First-principles data

Compound, Space group, Functional, B_0 [GPa], experiment
Li4CaTeI4, #12, DFT-r2SCAN, 15, -
Zr7CN8, #12, DFT-r2SCAN, 200, -
YFeB, P4/nmm, DFT-r2SCAN, 91, -
Mg2(CH2O2N)(BO3), #40, r2SCAN+rVV10, 51, -
CuMgCdInSe4, #82, r2SCAN+rVV10, 58, -
Fe5Ni5Si6, #38, DFT-r2SCAN, 192, -
K2Si2O5·10H2O, #5, r2SCAN+rVV10, 33, -
FeIn2Te4, #164, r2SCAN+rVV10, 28, -
CaCr2Se4, #227, r2SCAN+rVV10, 66, -
Os2TaIn, #225, DFT-r2SCAN, 269, -
LiBaSr2Sc2GaAs2O5, #67, DFT-r2SCAN, 82, -
MoS4, #1, r2SCAN+rVV10, 25, -
Sm2Pt9Al14, #139, DFT-PBEsol, 137, -
W2Fe6C, Pmmm, DFT-r2SCAN, 210, -
TlCoF5, C2/c, r2SCAN+U, 75, -
GeO2, #12, DFT-r2SCAN, 125, "GeO2 (rutile type, P42/mnm): bulk modulus = 250 GPa"
YCrSbO6, Cc, r2SCAN+U, 161, -
CoB2O4, P1, r2SCAN+U, 179, -
Nb2N3, #71, DFT-r2SCAN, 263, Nb2N3 (Pnma): bulk modulus = 300 GPa (compression in a diamond anvil cell)
Mg2FeCoGe2, #115, DFT-r2SCAN, 81, -
ε-TiO, -, DFT-r2SCAN, 234, -
Sr4Be4Si19, #217, DFT-r2SCAN, 79, -
Si2O3NH, #144, r2SCAN+rVV10, 49, -
Ba2ReO3N, #63, DFT-r2SCAN, 128, -
Sc6ZnGaC2, #225, DFT-r2SCAN, 103, -
Fe3Co2Al3, #160, DFT-r2SCAN, 165, -
MnV5N3, #8, DFT-r2SCAN, 238, -
In3As5O12, I-43m, r2SCAN+rVV10, 90, -
CsRb2TlAt4, #166, r2SCAN+rVV10, 15, -
PbSnPo2, #166, r2SCAN+rVV10, 43, -
TiV2N3, #164, DFT-r2SCAN, 273, -
TaNi3CuZn2Ga, P4/nmm, DFT-r2SCAN, 173, -